First-principles data

cadmium dibromide, 2D form | HSE06@PBE | conduction band minimum below the vacuum level 3.76 eV
In₂Ga₂PAs₂Sb (space group Pmm2), +1.6% strain along [001], no Poisson relaxation | PBEsol+D3(BJ) | elastic strain energy 1.605 meV per atom | uniaxial stress σ (positive in tension) 1.467 GPa
In₂AlGaN₄ (space group P3m1), uniaxially strained by +0.8% along [11-20] | DFT-PBEsol | directionally averaged hole effective mass (harmonic mean) 0.263 m₀ | elastic strain energy 0.483 meV per atom | uniaxial stress σ (positive in tension) 1.567 GPa
In₄NP₂Sb (space group P-4m2) | DFT-PBE | atomic volume 25.5 Å^3/atom
Y₂InN₃ (space group P-3m1), uniaxially strained by +1% along [0001] | HSE06@PBE | calculated band gap 1.67 eV
indium sesquitelluride, 2D form, strained +0.75% along both in-plane axes | r2SCAN+D3(BJ) | WF 5.59 eV
MnPtP (space group F-43m) | DFT (r2SCAN) | atomic volume 16.6 Å^3/atom
indium triiodide (space group P2₁/c), (001) plane strained biaxially by -1.5% | HSE06@PBE | calculated minimum direct band gap 3.005 eV
1T-hafnium(IV) selenide (space group P-3m1), (0001) plane strained biaxially by +0.75% | DFT (LDA) (remark: without LO-TO splitting) | highest-frequency Γ mode without LO–TO splitting 216 cm⁻¹
CuInW₂O₈ (space group C2/c), (001) plane strained biaxially by +1% | DFT-PBEsol | calculated minimum direct band gap 0.709 eV
gallium monoarsenide, (001) plane strained biaxially by +2% | DFT-PBE (remark: without LO-TO splitting) | highest-frequency Γ mode without LO–TO splitting 249 cm⁻¹ [measured: unstrained GaAs (F-43m): highest zone-centre phonon 269.1 cm⁻¹ (polycrystal, 295 K, micro-Raman)]
In₂GaP₂Sb (space group P3m1) | DFT (r2SCAN) | C13 32.18 GPa | C33 123.0 GPa | C44 29.69 GPa | Hill-averaged Poisson ratio 0.267 | Vickers hardness (empirical model) 5.225 GPa | polycrystalline longitudinal elastic wave velocity vl 4.666 km/s
KBaMnO₃ (space group Cmce) | DFT (r2SCAN) | magnetization M 0.67 μ_B/atom
B2 rhodium aluminide (space group Pm-3m), P = 2.5 GPa | DFT (LDA) | electronic density of states near the Fermi level (within about 0.2 eV) 0.265 states/eV per atom | average Fermi velocity 5.722 10⁵ m/s
InVTe3 (space group P3m1) | PBE+D3(BJ) | electronic density of states near the Fermi level (within about 0.2 eV) 0.639 states/eV per atom | spin polarisation in the vicinity of the Fermi level 93.90 % | highest spin moment of any atom 1.962 μ_B
BaFI (space group F-43m) | SCAN | calculated band gap 5.36 eV
SiPH₆F, 2D form | TPSS (remark: doubtful) | conduction band minimum below the vacuum level 2.21 eV
NaHfAl4 (space group Pm) | DFT-PBEsol | atomic volume 18.7 Å^3/atom
W₂SeTe₃ (space group P-6m2), P3m1 ordering, 0% unlike pairs | r2SCAN+rVV10 (remark: doubtful: it includes the strain energy of another functional's geometry) | formation energy per atom -0.18 eV per atom
AsSbSTe₂ (space group R3m), P = 4 GPa | DFT (LDA) | atomic volume 24.0 Å^3/atom
WTi₂VO₈ (space group Pmmm), uniaxially strained by -0.5% along [100] | DFT-PBE | electronic density of states near the Fermi level (within about 0.4 eV) 0.485 states/eV per atom | spin polarisation in the vicinity of the Fermi level 53.28 % | highest spin moment of any atom 1.266 μ_B | elastic strain energy 0.296 meV per atom | uniaxial stress σ (positive in tension) -1.417 GPa
AsP, 2D form, strained -1.5% along both in-plane axes | PET-OMat-S (machine-learned potential) | elastic strain energy 3.860 meV per atom | average in-plane stress σ2D (+ tensile, − compressive) -1.043 N/m
AgAuO (space group Cmme) | DFT-PBEsol | average electron effective mass 0.42 m₀
WSnTe4 (space group P3m1) | rev-vdW-DF2 (remark: doubtful: the result may have an error that comes from the set-up or the analysis) | electronic density of states near the Fermi level (within about 0.2 eV) 0.580 states/eV per atom
zirconium disilicide (space group Fddd) | DFT (r2SCAN) | electronic density of states near the Fermi level (within about 0.2 eV) 0.308 states/eV per atom
GeSiCSn (space group Pmm2) | DFT-PBEsol | largest C–ligand distance in the first coordination shell 1.874 angstrom
Al₄NPAs₂ (space group Cm) | DFT-PBE | bulk modulus 85 GPa
barium metatitanate (space group C222₁), (001) plane strained biaxially by +0.8% | PET-OMAD-S+D3(BJ) (machine-learned potential) | elastic strain energy 1.479 meV per atom | mean biaxial stress (tension positive) 2.268 GPa
Pd2Ni3 (space group R-3m) | MACE-MPA-0 (machine-learned potential) | GH 77.56 GPa | Young's modulus E in the Hill approximation 204.1 GPa | C11 300.3 GPa | C12 132.7 GPa | C13 116.1 GPa | C33 333.2 GPa
MnCuCd₂ (space group P4/mmm), (001) plane strained biaxially by -2.4% | DFT-PBE | a-axis length 3.021 angstrom | cell length c 7.525 angstrom | density ρ 8.300 g/cm3 | average nearest-neighbor distance 2.819 angstrom | shortest Mn–X distance (X in the first shell) 2.904 angstrom | largest Mn–ligand distance in the first coordination shell 3.021 angstrom
Zr₅Al₂C₃ (space group R-3m), uniaxially strained by +1.5% along [11-20] | DFT-PBEsol | atomic volume 16.3 Å^3/atom
ZrSi5C6 (space group P3m1), on the lattice of TiSi5C6 | DFT (r2SCAN) | average nearest-neighbor distance 1.881 angstrom | mean distance d_avg of the 4 nearest atoms from the Zr site 2.095 angstrom